Simulation summary

MnFe2Co4Ni5 (Pmmm) / MACE-MPA-0 (machine-learned potential) / volume 11 Å³ per atom
Ca5Ga2As6 (Pbam), ε_biax = -2.4% in the (100) plane / PET-OMAD-S (machine-learned potential) / volume 22 Å³ per atom [lab value: unstrained Ca5Ga2As6 (Pbam): volume = 23.90 Å³/atom (diffraction)]
ordered PtGe0.125Si0.875 (Cm), ε_biax = +1% in the (010) plane / PBE / volume 16 Å³ per atom
LiSr3IrO6 (R-3c) / PBEsol / volume 13 Å³ per atom